Computed values

According to r2SCAN+rVV10, I2 Te2 Th1 (space group No. 12) has an average volume per atom of 40.1 Å³ per atom. Measurements on it find a volume of 39.44 Å³/atom (diffraction).

At the r2SCAN+rVV10 level, Po4 Sc2 Sr1 (space group No. 13) shows a magnetic moment of 0.00 μB per atom.

According to rev-vdW-DF2, O2 Pb1 Sr1 (space group No. 11) has a volumetric mass density of 6.92 g cm⁻³ and an energy above the convex hull of competing phases of 24 meV atom⁻¹.

According to DFT-r2SCAN, Al1 Ho2 Tc1 (space group No. 225) has an average volume per atom of 21.2 Å³ per atom.

At the DFT-r2SCAN level, Ho1 In1 Mg1 (space group No. 189) shows an average volume per atom of 24.9 Å³ per atom.

According to DFT-r2SCAN, chalcopyrite ZnGeP2 (space group I-42d) has a total (electronic + ionic) dielectric constant of 12.2. Experimentally, it has a static permittivity of 11.48 (chalcopyrite).

According to DFT-r2SCAN, Li2PtP (space group F-43m) has a r2SCAN square-wire resistivity ρ (w = 8 nm, T = 300 K) of 59.2 uOhm cm.

According to r2SCAN+rVV10, AuAl (space group Pnma) has a formation energy from the elements of -0.39 eV atom⁻¹. Experimentally, AuAl (β) has a formation enthalpy of -77.4 kJ/mol.

At the DFT-r2SCAN level, B2 V1 (space group No. 141) shows a minimum over directions of the r2SCAN phonon-limited resistivity ρ at 300 K of 12.38 uOhm cm, a r2SCAN electrical resistivity anisotropy ratio (max/min) of 1.03, a resistivity due to phonon scattering at 77 K, calculated with Ziman's formula of 0.60 uOhm cm, a r2SCAN relative temperature coefficient of the electron-phonon resistivity, d(ln ρ)/dT, at 300 K of 0.469 % per K, a τ_Drude (300 K, r2SCAN) of 11.0 fs and a r2SCAN plasma frequency of 5.94 eV.

According to Boltzmann equation in r2SCAN, with Cu's mass set to 7, delafossite CuRhO2 (space group No. 166) (temperature: 300, mass of: Cu, mass: 7.0) has a κl,avg (300 K, BTE, r2SCAN, mass of one element modified) of 102.62 W m-1 K-1, a lattice thermal conductivity along the most conductive direction at 300 K (BTE, r2SCAN, atomic mass of one element changed) of 116.41 W m-1 K-1, a r2SCAN BTE phonon thermal conductivity κph in the direction of poorest heat conduction at 300 K, with one element assigned a different mass of 75.03 W m-1 K-1, a κL,max/κL,min at 300 K (r²SCAN, BTE, mass of one element modified) of 1.55, an isotopically pure average lattice thermal conductivity at 300 K (r2SCAN, BTE, one element's mass changed) of 102.84 W m-1 K-1 and a r²SCAN BTE mode-averaged phonon linewidth normalized by frequency at 300 K with mass substitution on one element of 0.6 %.

According to DFT-PBE, Ag1 Na1 Te1 (space group No. 62) has a computed band gap of 0.36 eV.

According to DFT-r2SCAN, La1 Si1 Y2 (space group No. 164) (remark: the magnetic order is undecided) has a magnetic moment of 0.09 μB per atom.